Computed values

With SevenNet-0 (machine-learned potential), we obtain for Ta2HfC3 (space group #164) (-1% [1-100] uniaxial strain) a cell volume per atom of 11.6 A^3/atom.
Calculations on NbZr2HfO8 (space group #166) with MACE-MPA-0 (machine-learned potential) yield a cell volume per atom of 11.1 A^3/atom.
Calculations on wurtzite AlAs (space group P63mc) with PET-OMAD-S (machine-learned potential) yield a cell volume per atom of 22.9 A^3/atom. Measurements on AlAs (F-43m) find a volume of 22.67 Å³/atom (diffraction).
Calculations on ZnCdSe2 (space group #115) with rev-vdW-DF2 yield a cell volume per atom of 26.4 A^3/atom.